First-principles data

crystal	space group	system	measured	functional	remark	result
monoclinic PdSe2	P21/c	at a pressure of 3 GPa	-	PET-OMat-S (machine-learned potential)	-	lowest zone-centre optic mode frequency (negative when imaginary) 73.08 1/cm
cubic SrCaGe	F-43m	-	SrCaGe (Pnma): volume = 30.77 Å³/atom (diffraction)	OFR2	-	mean atomic volume 33 A^3/atom
hexagonal NaZnSb	P-6m2	-	-	DFT-PBEsol	without LO-TO splitting	top zone-centre optical mode 225 1/cm
La2ZnAgGe2	P-6m2	-	-	MS-B86bl	doubtful: it includes the strain energy of another functional's geometry	formation energy -0.7 eV/atom
CuZn2WAs4	I-42m	-	-	MACE-MPA-0 (machine-learned potential)	-	mean atomic volume 23 A^3/atom
tetragonal Ca2AgIn	P4/mmm	-	-	optB88-vdW	-	formation energy -0.4 eV/atom
Hf4AlPb	I422	-	-	DFT-PBEsol	-	lowest zone-centre optic mode frequency (negative when imaginary) 47.16 1/cm
rhombohedral SrI2	R-3m	-	-	r²SCAN+rVV10	-	lowest zone-centre optic mode frequency (negative when imaginary) 71.46 1/cm; lattice thermal conductivity at room temperature, averaged over x, y and z 1.010 W/(m K); κ_ph(300 K) perpendicular to the c axis 1.277 W/(m K); phonon thermal conductivity along the c-axis at room temperature 0.477 W/(m K); Tr(κ_L)/3 at room temperature with zero isotopic mass variance 1.011 W/(m K)
monoclinic Cs2Al2N2S	C2/m	-	-	PET-OMAD-S (machine-learned potential)	without LO-TO splitting	top zone-centre optical mode 697 1/cm
rhombohedral MgIn4As4Se	R3m	-	-	PBEsol+D3(BJ)	doubtful: the gap is so narrow that the bands may be crossed or inverted	calculated lowest direct bandgap 0.031 eV
tetragonal Ag2CuTaTe4	P-42m	-	-	DFT-PBEsol	-	formation energy -0.2 eV/atom
rhombohedral ordered Zn0.5Hg0.5TiO3	R3	[0001] axis strained by +2.4%, remaining dimensions unchanged	-	DFT-r2SCAN	-	⟨d_NN⟩ 1.939 Å; shortest Ti–neighbor distance in the first coordination shell 1.880 Å; maximum distance from Ti to its first-shell neighbors 2.108 Å
orthorhombic ordered Sn0.1Ge0.9	Imm2	-	-	SCAN	doubtful: it includes the strain energy of another functional's geometry	formation energy 0.0 eV/atom
Pt3Ag	P-6m2	-	-	DFT-r2SCAN	-	density of states N(E) averaged over approximately E_F ± 0.2 eV 0.990 states/eV per atom; average Fermi velocity 4.704 10⁵ m/s; Drude plasma energy ħω_p averaged over directions 7.219 eV; ħω_p,ab 8.099 eV; intraband plasma energy for polarisation parallel to the c axis 5.016 eV; mean ρ_0 × λ over crystal directions 6.218 10⁻¹⁶ Ω m²
chalcopyrite ZnGeSb2	-	-	-	PET-MAD-S 1.6 (machine-learned potential)	-	mean atomic volume 28 A^3/atom
rhombohedral HfMn3CuZn	R3m	-	-	N12	-	mean atomic volume 13 A^3/atom